Simulation summary

## Rb4PI (R-3m, No. 166)
PBEsol results
remark: without LO-TO splitting
top zone-centre optical mode: 191 cm⁻¹

## SrPtSO6 (P312)
BEEF-vdW results
ΔHf: -1.3 eV atom⁻¹

## Ta3Pd2Zn (P4mm)
PBEsol results
ΔHf: -0.3 eV atom⁻¹

## Li2CdSnBr6 (R3), +0.75% biaxial strain in the (10-10) plane
r2SCAN results
elastic strain energy: 0.375 meV per atom
half-trace of the in-plane stress tensor (compression negative): 0.287 GPa

## La2PSe (P4/mmm, No. 123)
LDA (VWN) results
electronic DOS in a window of about ±0.2 eV centered on the Fermi energy: 0.411 states/eV per atom
average band velocity magnitude at EF: 6.274 10⁵ m/s

## IrAgCuGa (F-43m, No. 216)
HSEsol+SOC results
electronic DOS in a window of about ±0.2 eV centered on the Fermi energy: 0.292 states/eV per atom
average band velocity magnitude at EF: 8.621 10⁵ m/s

## HfP2 (P6/mmm)
r2SCAN+SOC results
ΔHf: -0.2 eV atom⁻¹

## Ti5Pt3 (Im-3m, No. 229)
PBEsol results
electronic DOS in a window of about ±0.2 eV centered on the Fermi energy: 0.921 states/eV per atom
polycrystalline shear modulus in the Voigt-Reuss-Hill approximation: 49.84 GPa
Young's modulus E in the Hill approximation: 137.4 GPa
elastic tensor component C11: 244.5 GPa
elastic tensor component C12: 159.9 GPa
elastic tensor component C44: 55.59 GPa

## CaYPt2 (P4/mmm, No. 123), +1.5% [001] uniaxial strain, lateral dimensions fixed
r2SCAN results
remark: doubtful
average band velocity magnitude at EF: 6.956 10⁵ m/s

## indium phosphate (InPO4) (I4_1/amd, No. 141)
N12 results
orientationally averaged effective hole mass (harmonic average): 3.849 m_0

## Fr2RbBiH3F3 (Fmm2)
N12 results
remark: doubtful: the cell and its end members may not have kept one structure
enthalpy of mixing ΔH_mix from the Fm-3m end members Fr2RbBiF6 and Fr2RbBiH6: 8.085 meV per atom

## NbCu2Al (P6_3/mmc, No. 194)
PBEsol results
ΔHf: -0.1 eV atom⁻¹

## ordered TiPtGe0.5Si0.5 (P-4m2, No. 115)
PBEsol results
B0: 174 GPa

## shirokshinite (K0.5Na0.5MgSi2O5F)
PBEsol results
atomic volume: 12 Å³ per atom
measured: volume = 12.02 Å³/atom (diffraction)

## Al5P2AsN2 (I-4m2, No. 119), pressure: 3 GPa
PBEsol results
atomic volume: 16 Å³ per atom

## BiSeI (C2/m)
rVV10 results
conduction-band effective mass: 0.18 m_0

## Zr2PtPd (Amm2, No. 38)
HISS results
calculated energy band gap: 0.0 eV

## CdHg3Te3Se (Cm)
PET-OMat-S (machine-learned potential) results
ΔHf: -0.2 eV atom⁻¹

## Fe2NiPb (F-43m, No. 216)
r2SCAN-L results
electronic DOS in a window of about ±0.2 eV centered on the Fermi energy: 0.514 states/eV per atom
average band velocity magnitude at EF: 4.703 10⁵ m/s
spin polarization around the Fermi energy: -19.72 %
largest on-site spin moment: 2.853 Bohr magnetons

## SrCo2Al3 (P6/mmm)
r2SCAN results
remark: without LO-TO splitting
top zone-centre optical mode: 397 cm⁻¹

## ordered Ga0.25Al0.75 (C2/m, No. 12)
BEEF-vdW results
ΔHf: 0.0 eV atom⁻¹

## Al3NP2 (P3m1, No. 156), pressure: 10 GPa
PBEsol results
atomic volume: 15 Å³ per atom

## Ca2Nb2O7 (C2/m)
SevenNet-0 (machine-learned potential) results
B0: 83 GPa

## TaRu5 (Cmmm, No. 65)
r2SCAN+rVV10 results
atomic volume: 14 Å³ per atom